We ran PBE0@PBE on CdSnO2 (space group P4mm) (on the lattice of ZnSnO2) and found that its calculated minimum direct band gap is 2.128 eV. We ran GFN1-xTB (tight binding) on h-BN (space group P63/mmc) (+1.5% uniaxial strain along [1-100], other dimensions held) and found that its conduction-band effective mass is 0.72 m₀. We ran GFN1-xTB (tight binding) on TiS₂ (space group P-3m1, #164) (remark: doubtful: it relaxed to a cell whose proportions differ from the given one's by over 8%) and found that its mean density of states in a window of roughly ±0.2 eV centred on E_F is 0.357 states/eV per atom and its ⟨v_F⟩ is 1.020 10⁵ m/s. When rock-salt InSb (space group Fm-3m) (+0.5% biaxial strain in the (001) plane) is calculated with DFT (LDA) (remark: without LO-TO splitting), the ω_max(Γ) is 113 cm-1. As measured, unstrained InSb (F-43m) has a highest zone-centre phonon of 179.5 cm⁻¹ (300 K, THz-TDS and far-FTIR reflectivity). We ran DFT (PBEsol) on L12 Co₃Pt (under 10 GPa pressure) and found that its mean density of states in a window of roughly ±0.2 eV centred on E_F is 1.214 states/eV per atom, its ⟨v_F⟩ is 3.362 10⁵ m/s, its electron spin polarization in an energy window around E_F is -56.00 % and its highest spin moment of any atom is 1.674 Bohr magnetons. We ran BLYP on MgZnIn₄O₈ (space group F-43m, #216) (remark: doubtful) and found that its harmonic mean of the directional hole effective masses is 1.814 m₀. When RhCuAl2 (space group P4/mmm) is calculated with DFT (r2SCAN), the mean density of states in a window of roughly ±0.2 eV centred on E_F is 0.279 states/eV per atom and the ⟨v_F⟩ is 7.399 10⁵ m/s. When FeCo₂Pt (space group C2/m, #12) is calculated with SCAN, the calculated energy band gap is 0.0 eV. We ran DFT (PBEsol) on Li₃Bi (space group P6₃/mmc, #194) and found that its mass density is 4.649 g/cm³, its mean NN distance is 2.738 angstrom, its cell parameter a is 4.742 angstrom, its unit-cell edge length c is 8.429 angstrom and its mean Bi-site bond distance (CN = 11) is 2.934 angstrom. When Li3Bi (cubic, Fm-3m) is measured, the density is 4.98 g/cm³. When ZrTi₃Si₄ (space group Pm, #6) (under 2 GPa pressure) is calculated with DFT (PBE), the calculated energy band gap is 0.0 eV. We ran DFT (PBEsol) on Bi₂P₂S₃ (space group R-3m, #166) and found that its enthalpy of formation is 0.0 eV atom⁻¹. We ran DFT (r2SCAN) on Ta₅C₂N₃ (space group R-3m, #166) (under 8 GPa pressure) and found that its mean density of states in a window of roughly ±0.2 eV centred on E_F is 0.351 states/eV per atom. When Cu₄BN₂Cl (space group P4/mmm, #123) is calculated with PET-OMAD-S (machine-learned potential), the cell volume per atom is 12 Å³ per atom. We ran WC on LaLuO3 (space group P3m1) (+2% biaxial strain in the (0001) plane) and found that its calculated energy band gap is 3.9 eV. When LaLuO3 (Pnma) is measured, the optical gap is 5.6 eV (at an unstated temperature, on a single crystal). When CdZn₂O₃ (space group C2, #5) (cell parameters taken from MgZn₂O₃) is calculated with DFT (PBEsol) (remark: doubtful: the gap is so narrow that the bands may be crossed or inverted), the calculated minimum direct band gap is 0.119 eV. When W₂S₃Se (space group P-6m2, #187) (P-6m2-type order, 20% pairs of dissimilar atoms) is calculated with DFT (r2SCAN), the calculated minimum direct band gap is 1.224 eV.